Computed values

When cubic intermetallic InAg₃ in Fm3̄m (on the lattice of InSn3) is calculated with WC (remark: doubtful), the Fermi-surface average of vF is 10.04 10⁵ m/s.

When monoclinic Nb₂Ta₂AsP₃ in C2 is calculated with PET-OMAD-S (machine-learned potential), the bulk modulus B0 is 183 GPa.

When orthorhombic Te₃O₄ in Pmmm (at 8 GPa) is calculated with PBE+D3, the mean atomic volume is 20 Å^3/atom.

We ran WC on tetragonal PdGe₂ (palladium germanide) in I4/mcm and found that its mean atomic volume is 17 Å^3/atom.

In experiments on BN (hexagonal layered, P63/mmc), the smallest direct gap is 6.36 eV (film, 300 K, photocurrent excitation spectroscopy). We ran HSE06@PBE on h-BN (-0.5% biaxial strain in the (0001) plane) and found that its calculated minimum direct band gap is 4.854 eV.

As measured, In0.5Ga0.5N (alloy, wurtzite, P63mc) has a band gap of 1.75 eV (film, 295 K, optical absorption). When monoclinic GaInN₂ (gallium indium nitride) in Cm is calculated with HSE06@PBE, the calculated Eg is 1.7 eV.

Experimentally, NbP (I41md) has a highest zone-centre phonon of 389.2 cm⁻¹ (non-centrosymmetric body-centred tetragonal (NbAs type), single crystal, 300 K, polarized micro-Raman). We ran LAK on tetragonal NbP (niobium phosphide) in I4₁md (remark: without LO-TO splitting) and found that its top zone-centre optical mode is 383 cm-1.

When rhombohedral CdZnTe₂ (cadmium zinc telluride) in R3m is calculated with bond-order (force field), the mean atomic volume is 31 Å^3/atom.